How well do first-principles methods describe C6H4KN3O3S (P212121)?

### Volume
| source | value | notes |
|---|---|---|
| lab | 11.60 Å³/atom | 193 K, diffraction |
| r²SCAN+rVV10 | 11.17 Å³/atom | calculated |